First-principles data

At the DFT (PBEsol) level, Cs2ZnSnTe3Se (Cm) shows an atomic volume of 35.4 A^3/atom. At the DFT (PBEsol) level, the (10-10) surface plane of Cu2SnBi (P-3m1, #164) (7.3 Å film) shows a surface energy per unit area of 0.67 J m⁻². According to DFT (PBEsol), a neutral Pt vacancy in RuPtNiAl3 (P4mm) (24-atom cell) has a near-Fermi-level density of states (DOS, window half-width ≈ 0.4 eV) of 0.383 states/eV per atom. According to SevenNet-0 (machine-learned potential), the (10-10) surface plane of LaNi2In (R-3m, #166) (7.7 Å film) has a surface energy per unit area of 0.75 J m⁻². At the DFT (r2SCAN) level, the neutral Sc vacancy (12-fold site) in Sc5Ga2Te (Fmmm, #69) (32-atom cell) shows an average outward breathing displacement of the defect's nearest neighbours of -0.033 Å and a maximum change in position of a host atom of 0.260 Å. At the HISS level, a neutral Zn-on-Al antisite in Ag3Zn3Al (P6_3/m, #176) (28-atom cell) (remark: doubtful) shows a near-Fermi-level density of states (DOS, window half-width ≈ 0.4 eV) of 0.185 states/eV per atom. At the hybrid DFT (HSE06) level, a Fe atom occupying a Cd lattice site in rock-salt cadmium sulfide (1 in 27) shows a total spin moment m_s of the cell of 6 μ_B and a largest local magnetic moment (spin contribution) of 4.029 μ_B. According to N12, ordered Sn0.125Ge0.125Si0.75 (P3m1, #156) has a computed HOMO-LUMO energy gap ΔE_HL of 0.078 eV. At the DFT (r2SCAN) level, ordered Sc0.375In0.125Al0.5N (Pm, #6) shows a heat of formation of -1.47 eV per atom. At the DFT-LDA level, the (100) surface plane of TlInSe (C2/m, #12) (21.6 Å film) shows a computed band gap of 0.00 eV. At the DFT-LDA level, the neutral Y vacancy in MgYZn4 (P6/mmm, #191) (36-atom cell) shows a near-Fermi-level density of states (DOS, window half-width ≈ 0.4 eV) of 0.468 states/eV per atom. According to MS-PBEl, the neutral Ge self-interstitial in Ba2GeO2Te2 (P2_1/m, #11) (28-atom cell, from the pure elements) (remark: doubtful: it includes the strain energy of another functional's geometry) has a formation energy E_f of 2.55 eV. Experiment gives bulk Mn3P (I-4) a band gap of 0 eV (a metal, no gap). At the hybrid DFT (HSE06) level, the (001) surface of Mn3P (Cmcm) (3.4 Å film) (remark: not the ground state) shows a computed band gap of 0.00 eV. According to DFT-LDA, the neutral Pd vacancy in PtPd6Cu (Fm-3m, #225) (32-atom cell) has a near-Fermi-level density of states (DOS, window half-width ≈ 0.4 eV) of 1.389 states/eV per atom. At the DFT (r2SCAN) level, a Ge atom occupying a Sn lattice site in ZnIn2SnO6 (R3, #146) (1 in 7) shows a computed width of the largest electronic gap close to E_F of 1.899 eV and a computed HOMO-LUMO energy gap ΔE_HL of 1.899 eV. According to DFT (PBEsol), NiPtBi2 (P-3m1, #164) has a bulk modulus B of 113 GPa.